First-principles data

GaAgPdPt (space group P4mm)
functional: r2SCAN meta-GGA
mass per unit volume: 13.01 g/cm^3
mean NN distance: 2.663 angstrom
a-axis length: 2.911 angstrom
c-axis length: 7.216 angstrom
mean distance between the gallium site and the 12 closest atoms: 2.699 angstrom

PtCd (space group P4/mmm)
functional: r2SCAN meta-GGA
mass per unit volume: 15.01 g/cm^3
mean NN distance: 2.849 angstrom
a-axis length: 2.976 angstrom
c-axis length: 3.843 angstrom
mean distance between the cadmium site and the 12 closest atoms: 2.891 angstrom

AlZnTi (space group P-6m2)
functional: r2SCAN meta-GGA
mass per unit volume: 5.064 g/cm^3
mean NN distance: 2.589 angstrom
a-axis length: 4.249 angstrom
c-axis length: 2.941 angstrom
mean distance between the aluminum site and the 3 closest atoms: 2.453 angstrom

hcp Au
functional: r2SCAN meta-GGA
mass per unit volume: 18.58 g/cm^3
mean NN distance: 2.888 angstrom
a-axis length: 2.888 angstrom
c-axis length: 4.875 angstrom
minimum Au–neighbor distance d_min: 2.888 angstrom
experiment: a = 2.9, c = 4.88 Å (diffraction); Au (fc cubic, Fm-3m): density 19.3 g/cm³ (293 K)

InNiAu₂ (space group I4/mmm)
functional: DFT (PBEsol)
mass per unit volume: 14.63 g/cm^3
mean NN distance: 2.824 angstrom
a-axis length: 4.039 angstrom
c-axis length: 7.893 angstrom
mean distance between the nickel site and the 12 closest atoms: 2.834 angstrom

Ir₈MoCr (space group P4/m)
functional: r2SCAN meta-GGA
mass per unit volume: 19.74 g/cm^3
mean NN distance: 2.699 angstrom
a-axis length: 6.064 angstrom
c-axis length: 3.856 angstrom
mean distance between the iridium site and the 12 closest atoms: 2.718 angstrom

PbSrCl₄ (space group P4/mmm)
functional: r2SCAN meta-GGA
mass per unit volume: 4.231 g/cm^3
mean NN distance: 3.028 angstrom
a-axis length: 4.948 angstrom
c-axis length: 6.998 angstrom
mean distance between the strontium site and the 8 closest atoms: 3.028 angstrom

Cd₂PbSSe₂ (space group P-3m1)
functional: r2SCAN meta-GGA
mass per unit volume: 7.146 g/cm^3
mean NN distance: 2.851 angstrom
a-axis length: 4.075 angstrom
c-axis length: 10.05 angstrom
mean distance between the cadmium site and the 6 closest atoms: 2.816 angstrom

NiCoLaB₂ (space group I-4m2)
functional: r2SCAN meta-GGA
mass per unit volume: 7.000 g/cm^3
mean NN distance: 2.200 angstrom
a-axis length: 3.516 angstrom
c-axis length: 10.68 angstrom
mean distance between the lanthanum site and the 16 closest atoms: 3.112 angstrom

B1 InN
functional: r2SCAN meta-GGA
mass per unit volume: 8.482 g/cm^3
mean nearest-neighbour (NN) distance of indium for a coordination number of 6: 2.328 angstrom
experiment: InN (P63mc): density 6.81 g/cm³ (298 K)

ZrSnI₆ (space group R-3)
functional: r2SCAN meta-GGA
mass per unit volume: 4.901 g/cm^3
mean NN distance: 2.912 angstrom
a-axis length: 7.469 angstrom
c-axis length: 20.43 angstrom
mean first-shell distance at the I site: 2.874 angstrom

GaSc₂C (space group R3m)
functional: r2SCAN meta-GGA
mass per unit volume: 4.159 g/cm^3
mean NN distance: 2.464 angstrom
a-axis length: 3.291 angstrom
c-axis length: 21.91 angstrom
mean distance between the scandium site and the 3 closest atoms: 2.269 angstrom